1. CsGaS$_{2}$-mC16, (001) facet, 5.5 Å film: HSE06@PBE calculated direct gap E$_{g}$,dir 3.914 eV
2. Ge$_{5}$Si [I-4m2, tetragonal], (100) facet, 6.1 Å film, hydrogen-capped: PBE0@PBE calculated direct gap E$_{g}$,dir 2.787 eV
3. K$_{3}$Sb [P6$_{3}$/mmc, hexagonal]: DFT-PBE calculated direct gap E$_{g}$,dir 0.502 eV [experiment: band gap 1.1 eV (hexagonal, Na3As type, n-type)]
4. paraguanajuatite (Bi$_{2}$Se$_{3}$), 2D form, 1 layer: r²SCAN+rVV10 calculated direct gap E$_{g}$,dir 1.558 eV [experiment: Bi2Se3 (tetradymite-type layered, R-3m): optical gap 0.52 eV (few layers, film, 6 layers, optical absorption)]
5. Zr$_{2}$SnPtS$_{8}$ [C2/m, monoclinic], 2D form, 2 layers: DFT-HSE06 calculated direct gap E$_{g}$,dir 1.923 eV
6. Mg3ICl5 [P31m], sheet, 2 layers: DFT (LDA) calculated direct gap E$_{g}$,dir 4.746 eV
7. NaInF$_{4}$ [R-3m, rhombohedral], (11-20) facet, 7.8 Å film: DFT-PBE calculated direct gap E$_{g}$,dir 4.266 eV
8. WMoSe4 [Pmma]: PBE+D3(BJ) calculated direct gap E$_{g}$,dir 1.061 eV [experiment: WMoSe4 (alloy, P63/mmc): smallest direct gap 1.6 eV (80 K, reflectance)]
9. ordered Zr$_{0.25}$Ti$_{0.75}$O$_{2}$ [Cmmm, orthorhombic]: r²SCAN+rVV10 calculated direct gap E$_{g}$,dir 2.462 eV
10. ordered Ga$_{0.75}$Al$_{0.25}$As [P3m1, trigonal], (11-20) facet, 6.0 Å film: HSE06+D3(BJ) calculated direct gap E$_{g}$,dir 1.510 eV [experiment: Ga0.75Al0.25As (alloy, F-43m): band gap 1.81 eV (film, 300 K, direct, reflectivity)]
11. ZnCl$_{2}$ [R-3m, rhombohedral]: HSE06@PBE calculated direct gap E$_{g}$,dir 5.715 eV
12. InP, (110) slab, about 8 Å thick, with N for the outermost P: DFT-HSE06 (remark: doubtful: the step to a band edge, which was taken from another method's bands, may not hold here) calculated direct gap E$_{g}$,dir 0.580 eV
13. Rb$_{2}$O [R-3m, rhombohedral], (10-11) facet, 7.3 Å film: HSE06@PBE calculated direct gap E$_{g}$,dir 1.731 eV
14. CdGeI$_{4}$ [Pm, monoclinic]: r²SCAN+rVV10 calculated direct gap E$_{g}$,dir 2.572 eV
15. ordered Mg$_{0.5}$Cd$_{0.25}$Zn$_{0.25}$O [Amm2, orthorhombic], (010) facet, 16.0 Å film: DFT-r2SCAN calculated direct gap E$_{g}$,dir 1.480 eV
16. NaS$_{2}$ [I-42d, tetragonal], (110) facet, 3.4 Å film: HSE06@PBE calculated direct gap E$_{g}$,dir 3.441 eV
17. hexagonal GaP: DFT (LDA) calculated direct gap E$_{g}$,dir 1.303 eV [experiment: GaP (P63mc): band gap 2.19 eV (nanostructure, film, 10 K, photoluminescence excitation)]
18. ordered Cd$_{0.5}$Zn$_{0.5}$Te [R3m, rhombohedral]: PBE0@PBE calculated direct gap E$_{g}$,dir 2.250 eV
19. Hf2N2O [I4/mmm], (101) surface, 3.7 Å film: HSE06@PBE calculated direct gap E$_{g}$,dir 4.604 eV
20. chalcopyrite CuGaSe$_{2}$: DFT-HSE06 calculated direct gap E$_{g}$,dir 1.117 eV [experiment: band gap 1.69 eV (single crystal)]
21. MgSiO$_{3}$, (001) slab, about 7 Å thick, with S for the outermost O: vdW-DF-C09 calculated direct gap E$_{g}$,dir 1.643 eV
22. Ge-IV, (110) facet, 4.9 Å film, hydrogen-capped: PBEsol+D3(BJ) calculated direct gap E$_{g}$,dir 1.556 eV
23. LaBO3 [Pnma], (010) surface, 10.2 Å film: DFT-PBEsol calculated direct gap E$_{g}$,dir 3.713 eV
24. Pb$_{3}$SnI$_{8}$ [P2/m, monoclinic]: PBE0@PBE (remark: doubtful: the step to a band edge, which was taken from another method's bands, may not hold here) calculated direct gap E$_{g}$,dir 3.330 eV
25. beta-Si$_{3}$N$_{4}$, (0001) facet, 5.9 Å film: HSE06@PBE calculated direct gap E$_{g}$,dir 3.735 eV [experiment: bulk Si3N4 (cubic spinel, Fd-3m): band gap 4.8 eV (powder, soft X-ray absorption and emission spectroscopy)]
26. RbAlO$_{2}$ [Pna2$_{1}$, orthorhombic], (010) facet, 11.9 Å film: HSE06@PBE calculated direct gap E$_{g}$,dir 4.389 eV
27. Ga$_{2}$AlPAs$_{2}$ [P3m1, trigonal], (11-20) facet, 7.9 Å film: HSE06@PBE calculated direct gap E$_{g}$,dir 2.137 eV
28. GaSb, (10-10) slab, about 11 Å thick: HSE06@PBE calculated direct gap E$_{g}$,dir 1.224 eV
29. zinc-blende TiC [F-43m], (110) surface, 8.4 Å film: DFT-PBE (remark: doubtful: the gap is so narrow that the bands may be crossed or inverted) calculated direct gap E$_{g}$,dir 0.366 eV
30. rutile TiO2 [P42/mnm]: HSEsol calculated direct gap E$_{g}$,dir 3.268 eV [experiment: smallest direct gap 3.2 eV (rutile)]
31. B3 AlP, (110) facet, 3.9 Å film: DFT-PBEsol calculated direct gap E$_{g}$,dir 2.366 eV [experiment: bulk AlP (F-43m): smallest direct gap 3.62 eV (experimental value from Madelung's handbook)]
32. LaSi$_{2}$TaO$_{8}$ [I-4m2, tetragonal], (100) facet, 6.9 Å film: DFT-HSE06 calculated direct gap E$_{g}$,dir 4.824 eV